Calculated properties

At the r²SCAN level, the palladium selenide PdSe₂ (space group Pa3̄) (at 5 gigapascals) shows a volume of 19.3 Å³ per atom. Experiment gives PdSe2 (Pbca) at ambient pressure a volume of 21.20 Å³/atom (diffraction).
According to vdW-DF3-opt2, Br2 I4 Nb1 Rb2 (space group I4/mmm) has a volume of 37.0 Å³ per atom.
According to SevenNet-0 (machine-learned potential), the Ca-Co-Ir-Pb compound Ca₄Co₃Ir₃Pb₂ (space group R3̄m) ((0001)-plane biaxial strain: +1%) has a volume of 19.5 Å³ per atom.
According to PET-OMat-S (machine-learned potential), the strontium zirconium oxide SrZrO₃ (space group Pnma) ((100)-plane biaxial strain: +3%) has a volume of 14.7 Å³ per atom. As measured, unstrained SrZrO3 (Pnma) has a volume of 13.79 Å³/atom (diffraction).